DFT results

Compound, Symmetry, System, Theory, Result, observed
Mg2NCl, R-3m, sheared by +1.5% between the [11-20] and [1-100] axes, PBEsol, electron effective mass 0.24 m_0, -
NaCl-type AgCl, -, "(001) biaxial strain, ε = +1%", PBE, calculated VBM–CBM gap 0.84 eV, unstrained AgCl (Fm-3m): band gap 3.2 eV (indirect)
ZnS, P63mc, "initial structure: P63mc, variant 1", PBEsol, V/N 19.2 Å^3/atom, "volume 19.78 Å³/atom (16-layer polytype, diffraction)"
ordered Ga0.75Al0.25N, P3m1, -1% [0001] uniaxial strain, PBE, static ε_r 10.2, -